First-principles data

Compound & Symmetry & System & Theory & Remark & Result & expt. \\
\hline
bismuthinite (Bi2S3) & Pnma & - & r2SCANh & - & volume 25.9 Å³/atom & volume = 25.36 Å³/atom (diffraction) \\
Mo10Ag6O33 & P-1 & - & PBEsol & it relaxed far from the starting structure & energy of formation -1.61 eV/atom & - \\
Be4B & P4/nmm & - & MS2 & - & energy of formation 0.01 eV/atom & formation enthalpy = -18.8 kcal/mol (298 K) \\
Ca2Ge & Pnma & - & HSE06 & - & calculated band gap 0.76 eV & - \\
RbPSe6 & Pca21 & - & MS2 & - & lattice constant a 12.018 Å; lattice constant b 6.993 Å; lattice constant c 11.425 Å & a = 11.776, b = 6.858, c = 11.46 Å (293 K, diffraction, on the paper's own axes) \\
corundum-type Ti2O3 & R-3c & - & PBE+D3 & - & bulk modulus 224 GPa & bulk modulus = 208 GPa \\
γ-CuI & - & - & HSE06, corrected for spin-orbit coupling & - & calculated least direct gap 2.38 eV & band gap = 2.95 eV \\
Fe4O5 & Cmcm & - & revPBE+D3 & D3 may have made this false & energy of formation -1.07 eV/atom & - \\
wulfenite (PbMoO4) & I41/a & - & r2SCAN & without LO-TO splitting & top optical phonon 884 cm-1 & highest zone-centre phonon = 876 cm⁻¹ (tetragonal wulfenite, powder, Raman spectroscopy) \\
Cr2CdSe4 spinel & - & - & BLYP & - & elastic constant C33 81.1 GPa; elastic constant C44 32.6 GPa; elastic constant C66 32.6 GPa & - \\
V4KO10 & Cmcm & - & BLYP & it relaxed far from the starting structure; in its own antiferromagnetic order & net moment 0.00 μB/atom & - \\
YAP (AlYO3) & - & - & r2SCAN0 & - & volume 10.0 Å³/atom & AlYO3 (P63/mmc): volume = 12.34 Å³/atom (diffraction) \\
PdTe2 & P-3m1 & - & PBE+D3 & - & energy of formation -0.35 eV/atom & formation enthalpy = -75.75 kJ/mol (298.15 K, solution calorimetry) \\
1T-HfTe2 & P-3m1 & - & r2SCANh & - & energy of formation -1.05 eV/atom & - \\
helvite (Mn4Be3Si3O12S) & - & - & r2SCAN0 & - & calculated band gap 5.85 eV & - \\
monoclinic NiP2 & C2/c & geometry: r2SCAN & HSE06 & - & calculated least direct gap 1.50 eV & optical gap = 0.73 eV (298 K) \\
UB4 & P4/mbm & - & r2SCAN & in its own antiferromagnetic order & net moment 0.00 μB/atom & - \\
type-I clathrate Cu3Ba4Ge20 & - & - & r2SCAN+D4 & - & longitudinal speed of sound 4.31 km/s; transverse speed of sound 2.37 km/s; Debye temperature 278 K & Debye temperature = 283 K (clathrate, X-ray powder diffraction) \\
NaBH4 & P42/nmc & - & vdW-DF2 & - & lattice constant a 4.361 Å; lattice constant c 5.853 Å & a = 4.354, c = 5.907 Å (tetragonal, 78 K, body-centred cell, X-ray diffraction) \\
CsCl-type PdSc & - & - & HSEsol & - & lattice constant a 3.269 Å & a = 3.283 Å (experimental lattice constant quoted from earlier work) \\
cubic Hf3N4 & I-43d & - & optB86b-vdW & - & elastic constant C33 454 GPa; elastic constant C44 136 GPa; elastic constant C66 136 GPa & - \\
bismutocolumbite (NbBiO4) & - & - & r2SCANh & - & lattice constant a 5.693 Å; lattice constant b 11.715 Å; lattice constant c 5.001 Å & a = 5.683, b = 11.717, c = 4.985 Å (diffraction, on the paper's own axes) \\
BGO (Bi4Ge3O12) & - & - & LAK & - & calculated band gap 4.17 eV & band gap = 4.1 eV (eulytite, 298 K, approximate value) \\
zinc-blende GaAs & F-43m & - & PBE0 & - & calculated least direct gap 1.88 eV & band gap = 1.42 eV (300 K, bulk) \\